| Formula | Space group | System | Method | Remark | Result | measured |
|---|---|---|---|---|---|---|
| cubic CuSbSn | F-43m, no. 216 | - | DFT (PBEsol) | - | energy of formation 0.0 eV per atom | - |
| orthorhombic ZnPbSn2SeTe3 | Amm2, no. 38 | - | DFT (PBEsol) | - | volume 30 Å³ per atom | - |
| hexagonal SnNiMo | P63/mmc, no. 194 | - | DFT (PBEsol) | - | resistivity times mean free path, ρλ (in the basal plane) 9.958 10⁻¹⁶ Ω m²; resistivity times mean free path, ρλ (along c) 8.817 10⁻¹⁶ Ω m²; Poisson's ratio (Hill average) 0.331; longitudinal speed of sound in a polycrystal 5.444 km/s; transverse speed of sound in a polycrystal 2.735 km/s; elastic Debye temperature 369.2 K | - |
| ZrAgGa2 | P4/mmm | - | MACE-MPA-0 (machine-learned potential) | - | energy of formation -0.4 eV per atom | - |
| CuAlS2 | R-3m | - | hybrid DFT (HSE06) | - | volume 19 Å³ per atom | CuAlS2 (I-42d): volume 18.38 Å³/atom (diffraction) |
| hexagonal GaBr2I | P63/mmc, no. 194 | - | hybrid DFT (HSE06) | doubtful: it relaxed to a cell whose proportions differ from the given one's by over 8% | energy of formation -0.4 eV per atom | - |
| tetragonal BiCd4Na2K2As3 | I4mm, no. 107 | - | hybrid DFT (HSE06) | doubtful: it includes the strain energy of another functional's geometry | energy of mixing from KNaCd2Bi2 and KNaCd2As2 in the P4mm structure 18.08 meV/atom | - |
| orthorhombic Al2Ru3Nb | Cmmm, no. 65 | - | BEEF-vdW | - | energy of formation -0.6 eV per atom | - |
| cubic CrMoTi2 | Fm-3m, no. 225 | - | PBEsol+SOC | not the ground state | density of states within about 0.2 eV of the Fermi level 1.595 states/eV per atom; largest spin moment on one atom 2.112 μB; largest orbital moment on one atom, in size 0.015 μB | - |
| orthorhombic Ga3In2P2As3 | Imm2, no. 44 | -1% biaxial strain in the (001) plane | DFT (r2SCAN) | without LO-TO splitting | top optical phonon 355 cm⁻¹ | - |
| Cd2InBiO6 | R3 | - | PBE0+SOC | - | lowest optical phonon at the zone centre (negative if imaginary) 94.96 cm⁻¹ | - |
| hexagonal VHfTaN3 | P-6, no. 174 | - | RPA@r2SCAN | - | energy of formation -1.1 eV per atom | - |
| tetragonal Bi2YO4Br | P4/mmm, no. 123 | - | hybrid DFT (HSE06) | - | calculated band gap 2.3 eV | - |
| tetragonal MoRb2Cl4Br2 | I4/mmm, no. 139 | - | HISS | - | net moment 0.2 μB per atom | - |
| monoclinic GaIn2NaBr4 | P2/m, no. 10 | - | Hartree-Fock | - | calculated band gap 6.6 eV | - |
| orthorhombic Zn2Ca2SrBaTe6 | Amm2, no. 38 | - | hybrid DFT (HSE06) | - | mean electron mass 0.35 electron masses | - |